First-principles data

Sn₂Si₆C₅Ge₃ in No. 156 was studied in r2SCAN (remark: doubtful: it includes the strain energy of another functional's geometry), where its formation enthalpy equals 0.30 eV/atom.
Al₃GaIn₂N₆ in No. 157 (P31m-type order, 67% pairs of dissimilar atoms) was studied in PBE, where its atomic volume equals 12.5 Å³ per atom.
Within PBE, Ta2CN in P-6m2 (+2.4% uniaxial strain along [0001], other dimensions held) is found to have a mean distance to the closest neighbouring atom of 2.270 angstrom, a minimum distance from C to its nearest neighbors of 2.263 angstrom and a maximum first-shell bond length around carbon of 2.263 angstrom.
RbAgO in I4/mmm (started as I-4) was studied in r2SCAN, where its atomic volume equals 24.4 Å³ per atom. As measured, it has a volume of 23.74 Å³/atom (diffraction).
B₅P₃Sb₂ in No. 160 was studied in LDA, where its calculated lowest direct band-gap energy E_dir equals 1.369 eV.
MoW₂ in No. 164 (biaxially strained by +3% in the (0001) plane) was studied in EAM (force field), where its atomic volume equals 16.5 Å³ per atom.
Within LAK, SrNa₄CS in No. 187 (remark: doubtful: it includes the strain energy of another functional's geometry) is found to have a formation enthalpy of 0.00 eV/atom.
RhSn in P63/mmc (on the lattice of PtSn) was studied in PBE (remark: without LO-TO splitting), where its top zone-centre optical mode equals 193 cm⁻¹.
AlYN₂ in No. 166 was studied in PBEsol, where its atomic volume equals 11.3 Å³ per atom.
Within PBEsol, InMn₃Ti₃Sb in No. 38 (biaxially strained by +2.4% in the (001) plane) (remark: doubtful) is found to have a unit cell dimension a of 4.555 angstrom, a unit cell dimension b of 6.309 angstrom, a cell length c of 8.847 angstrom, a ρ_calc of 7.119 g/cm^3, a mean distance to the closest neighbouring atom of 2.531 angstrom and a minimum distance from Ti to its nearest neighbors of 2.416 angstrom.
Within PBEsol, MnCu₃ in No. 47 (keeping the Cu₃Zn lattice) is found to have a net magnetization of 0.91 μB/atom.
Mo2S2SeTe in P3m1 (-2% biaxial strain in the (0001) plane) was studied in rev-vdW-DF2, where its lattice strain perpendicular to the (0001) planes equals 0.934 %.
CaHfTa2O8 in P2 (-1.6% uniaxial strain along [001]) was studied in PBE (remark: doubtful), where its directionally averaged hole effective mass (harmonic mean) equals 2.436 mₑ.
Within PBEsol, PtFe in No. 221 (remark: not the ground state) is found to have a unit cell dimension a of 3.012 angstrom, a ρ_calc of 15.25 g/cm^3, a mean distance to the closest neighbouring atom of 2.608 angstrom and a shortest distance between platinum and a neighbouring atom of 2.608 angstrom. When PtFe (P4/mmm) is measured, the density is 15.5 g/cm³ (equiatomic permanent-magnet alloy).
Within PBEsol, AlGa₇P₃As₅ in No. 8 (biaxially strained by +0.8% in the (001) plane) is found to have a strain energy of 1.010 meV per atom and a mean in-plane stress σ∥ (positive = tensile) of 1.124 GPa.
Sn₂HfPb₃O₉ in No. 123 was studied in PBE, where its formation enthalpy equals -1.76 eV/atom.
Within PBE, BAlAsSb in P3m1 is found to have a calculated lowest direct band-gap energy E_dir of 0.818 eV.
Ti₄CN₃ in No. 12 was studied in PBEsol, where its atomic volume equals 9.4 Å³ per atom.
Within GLLB-SC, orthorhombic GeS in No. 62 (uniaxial strain ε = -2% along [001]) (remark: doubtful: the k-points may have missed a band edge, or a crossing of bands) is found to have a calculated electronic band gap of 1.73 eV. When unstrained GeS (Pnma) is measured, the band gap is 1.65 eV.
Within PBE, GaReBe₄ in No. 216 (uniaxial [111] strain of +3%, laterally clamped) is found to have a calculated electronic band gap of 0.00 eV.
Within PBE, Ni₄Fe in No. 12 (uniaxial [100] strain of +1.6%, laterally clamped) is found to have a mean distance to the closest neighbouring atom of 2.491 angstrom, a minimum distance from Fe to its nearest neighbors of 2.491 angstrom and a maximum first-shell bond length around iron of 2.527 angstrom.
SnGeO4 in Cmmm (-3% uniaxial strain along [001]) was studied in PBE, where its lowest zone-center optical phonon frequency (negative if imaginary) equals 41.94 cm⁻¹.
Te in No. 12 was studied in PBEsol, where its minimum distance from Te to its nearest neighbors equals 3.092 angstrom and its maximum first-shell bond length around tellurium equals 3.246 angstrom.
hexagonal TaSi₂ was studied in PET-OMAD-S (machine-learned potential), where its atomic volume equals 14.3 Å³ per atom. Experimentally, it has a volume of 14.47 Å³/atom (diffraction).
Within PBE, WTa₂ZrC₄ in No. 65 (biaxially strained by +2% in the (010) plane) is found to have an atomic volume of 11.8 Å³ per atom.
Within r2SCAN, V₂STe₂ in No. 156 is found to have a net magnetization of 0.00 μB/atom.
AlB₃N₄ in No. 160 (pressurized to 3 GPa) was studied in PBE, where its low-frequency dielectric constant equals 8.6.
Within r2SCAN, Zn₂SeTe in No. 3 (remark: doubtful: it includes the strain energy of another functional's geometry) is found to have a formation enthalpy of -0.51 eV/atom.
NaLiBa2Bi2 in P-62m was studied in PET-OMat-S (machine-learned potential), where its bulk elastic modulus equals 23 GPa.
Si₂CGe in No. 122 (ε_biax = +1.5% in the (100) plane, all other strains zero) was studied in PBE0@PBE, where its calculated lowest direct band-gap energy E_dir equals 1.712 eV.
ZrHfSr₂O₆ in No. 25 (pressurized to 3 GPa) was studied in PBE0@PBE, where its calculated lowest direct band-gap energy E_dir equals 6.457 eV.
Within PBEsol, NiCo₃GeSi₃ in No. 146 (biaxially strained by +2% in the (0001) plane) is found to have a lattice strain perpendicular to the (0001) planes of -1.487 %.